Calculated properties

Calculations on TaWCSi [Pmm2] with PBEsol yield a Poisson's ratio from the Hill-averaged bulk and shear moduli of 0.325, a longitudinal wave speed c_L in a polycrystal of 5.469 km s⁻¹, an aggregate shear-wave velocity V_S of 2.783 km s⁻¹ and a Debye temperature Θ_D from the average sound velocity of 391.3 K. Calculations on MoNb [Cmme] with PBEsol yield a Poisson's ratio from the Hill-averaged bulk and shear moduli of 0.330, a longitudinal wave speed c_L in a polycrystal of 5.982 km s⁻¹, an aggregate shear-wave velocity V_S of 3.016 km s⁻¹ and a Debye temperature Θ_D from the average sound velocity of 396.9 K. As measured, Nb0.5Mo0.5 (alloy, bcc, Im-3m) has a Debye temperature of 380 K (calorimetric). Calculations on alpha-lithium oxide with PBE yield a Poisson's ratio from the Hill-averaged bulk and shear moduli of 0.168, a longitudinal wave speed c_L in a polycrystal of 9.207 km s⁻¹, an aggregate shear-wave velocity V_S of 5.818 km s⁻¹ and a Debye temperature Θ_D from the average sound velocity of 943.1 K. With PBEsol, we obtain for LiI [Fm-3m] a Poisson's ratio from the Hill-averaged bulk and shear moduli of 0.228, a longitudinal wave speed c_L in a polycrystal of 3.146 km s⁻¹, an aggregate shear-wave velocity V_S of 1.866 km s⁻¹ and a Debye temperature Θ_D from the average sound velocity of 208.5 K. When it is measured, the Poisson's ratio is 0.261 (rock salt, single crystal, 295 K, Hill average of single-crystal constants, ultrasonic pulse), the longitudinal speed of sound is 2.844 km/s (NaCl structure, polycrystal, derived from elastic constants and density, VRH average), the transverse speed of sound is 1.608 km/s (isotropic speed) and the Debye temperature is 179.8 K (rock salt, single crystal, 295 K, from elastic constants, from Hill average velocities, ultrasonic pulse).